When V2O5 (vanadium pentoxide) (Cc) is calculated with DFT-r2SCAN, the formation energy is -2.46 eV per atom. Experiment gives V2O5 (Pmmn) a formation enthalpy of -373 kcal/mol, or -2.31 eV/atom (298 K).
When Rb2GeAs2 (Ibam) is calculated with r²SCAN+rVV10, the formation energy is -0.52 eV per atom.
We ran r²SCAN+rVV10 on CaSnO3 (R-3) and found that its formation energy is -2.56 eV per atom.
When TlPb2Sb (P4/nmm) is calculated with DFT-r2SCAN, the formation energy is 0.03 eV per atom.
When Cs3PtH3 (cesium platinum hydride) (P4/mmm) is calculated with r²SCAN+rVV10, the formation energy is -0.35 eV per atom.
We ran r²SCAN+rVV10 on BaCuP (I41md) and found that its formation energy is -0.85 eV per atom.
When CaHf(NH2)6 (P-1) is calculated with r²SCAN+rVV10, the formation energy is -0.63 eV per atom.
When MgAlCH (P63mc) is calculated with DFT-r2SCAN, the formation energy is -0.15 eV per atom.
When sulvanite-type Cu3NbTe4 is calculated with DFT-r2SCAN, the formation energy is -0.36 eV per atom.
When MnCuSb (copper manganese antimonide) (F-43m) is calculated with DFT-r2SCAN, the formation energy is -0.13 eV per atom.
When Sr2CaC3S (P2_1) is calculated with BEEF-vdW, the formation energy is -0.70 eV per atom.
When CrVO4-type indium phosphate is calculated with DFT-r2SCAN, the formation energy is -2.25 eV per atom.
When TbPO4 (terbium phosphate) (Cmcm) is calculated with DFT-r2SCAN, the formation energy is -3.29 eV per atom. Experimentally, TbPO4 (I41/amd) has a formation enthalpy of -1969 kJ/mol (powder, 298.15 K, oxide-melt solution calorimetry).
When Al2CTe (I-42d) is calculated with r²SCAN+rVV10, the formation energy is -0.26 eV per atom.
We ran r²SCAN+rVV10 on La2IBr (P-6m2) and found that its formation energy is -1.44 eV per atom.
When ThPaN2 (thorium protactinium nitride) (R-3m) is calculated with DFT-r2SCAN, the formation energy is -1.76 eV per atom.
We ran r²SCAN+rVV10 on Cs2PdBi2 (Cmcm) and found that its formation energy is -0.51 eV per atom.
When K2NiF4-type barium orthoplumbate is calculated with r²SCAN+rVV10, the formation energy is -2.28 eV per atom.
We ran DFT-r2SCAN on intermetallic RbGa7 (R-3m) and found that its formation energy is -0.15 eV per atom.
We ran r²SCAN+rVV10 on NaTh2N3 (sodium thorium nitride) (Immm) and found that its formation energy is -1.54 eV per atom.
We ran DFT-r2SCAN on intermetallic HfPd5 (P-62m) and found that its formation energy is -0.60 eV per atom.
We ran r²SCAN+rVV10 on HgMo3Te2Se4 (P-6m2) and found that its formation energy is -0.51 eV per atom.
When Li2AgFeF6 (R3) is calculated with r²SCAN+U, the formation energy is -2.55 eV per atom.
We ran r²SCAN+D4 on LuOAt (Pmmn) and found that its formation energy is -2.75 eV per atom.
We ran DFT-r2SCAN on Cu3Si4P7 (Imm2) and found that its formation energy is -0.22 eV per atom.
When NaLi3Pd2H6 (sodium lithium palladium hydride) (Pmm2) is calculated with DFT-r2SCAN, the formation energy is -0.37 eV per atom.
We ran DFT-r2SCAN on pyrite-type zinc diselenide (Pa-3) and found that its formation energy is -0.43 eV per atom.
We ran DFT-r2SCAN on WSb2O7 (Pc) and found that its formation energy is -1.79 eV per atom.
We ran DFT-r2SCAN on intermetallic YRhBi (F-43m) and found that its formation energy is -0.84 eV per atom.
When LiPdSi (lithium palladium silicide) (Cmcm) is calculated with DFT-PBE, the formation energy is -0.55 eV per atom.
We ran r²SCAN+rVV10 on SrNiP2 (strontium nickel phosphide) (Cmcm) and found that its formation energy is -0.63 eV per atom.
We ran DFT-r2SCAN on SrVO2N (P4mm) and found that its formation energy is -2.38 eV per atom.